Simulation summary

At the DFT-PBE level, the yttrium scandium indium nitride YSc2InN4 (space group C2/m, #12) shows a calculated band gap of 0.94 eV.

As measured, unstrained PbSnO3 (Fd-3m) has a band gap of 2.8 eV (powder, UV-vis diffuse reflectance). According to WC, cubic perovskite PbSnO3 (space group Pm-3m) (on the lattice of BaSnO3) has a calculated band gap of 0.37 eV.

According to GW (G0W0 from LDA), AlBN2 (space group P-6m2, #187) (under 4 GPa pressure) has a calculated band gap of 3.42 eV.

At the WC level, a sheet of MoO3 shows a calculated band gap of 1.40 eV.

In experiments on InGaO3 (β-Ga2O3 type, C2/m), the band gap is 3.3 eV (approximate). At the r2SCAN+D3(BJ) level, hexagonal InGaO3 shows a calculated band gap of 2.17 eV.

Experimentally, WSSe (P3m1) has an optical gap of 1.89 eV (film, 1 layer, 4 K, reflectance contrast and photoluminescence). At the GW (G0W0 from PBE) level, WSSe (space group P-3m1) (+2.4% uniaxial strain along [1-100]) shows a calculated band gap of 1.10 eV.

At the PBE0@PBE level, the hafnium tungsten oxide HfWO5 (space group Pmn21, #31) ((010) plane strained biaxially by -1%) shows a calculated band gap of 3.05 eV.

According to PBE0@PBE, Al4PAs3 (space group Amm2) has a calculated band gap of 2.59 eV.

According to DFT (LDA), AlSb2PTe5 (space group P-3m1, #164) (P-3m1-type order, 0% pairs of dissimilar atoms) has a calculated band gap of 0.00 eV.

At the DFT-PBEsol level, a sheet of ordered MoS0.5Se1.5 (-1.5% in-plane biaxial strain) shows a calculated band gap of 1.57 eV.

At the DFT (LDA) level, the chromium manganese scandium nitride CrMn2ScN (space group P4/mmm, #123) shows a calculated band gap of 0.00 eV.

At the DFT-HSE06 level, ordered In0.5Al0.5P0.5As0.5 (space group Pmm2, #25) (under 1 GPa pressure) shows a calculated band gap of 1.68 eV.

According to HSE06@PBE, SnCSi2O8 (space group P3m1) has a calculated band gap of 4.69 eV.

Experiment gives Si0.5Ge0.5 (alloy, amorphous) an optical gap of 1.43 eV (film, hydrogenated a-Si,Ge:H, about 50 at.% Ge, magnetron sputtered, Tauc plot). At the GW (G0W0 from PBE) level, wurtzite SiGe (space group P63mc) (-2.4% biaxial strain in the (0001) plane) shows a calculated band gap of 0.74 eV.

According to HSE06+D3(BJ)-ATM, the magnesium zinc telluride MgZn2Te3 (space group Imm2, #44) (+3% biaxial (001) strain at constant perpendicular cell length) has a calculated band gap of 2.16 eV.

According to DFT-r2SCAN, Li2GaPTe (space group P4/mmm, #123) has a calculated band gap of 0.00 eV.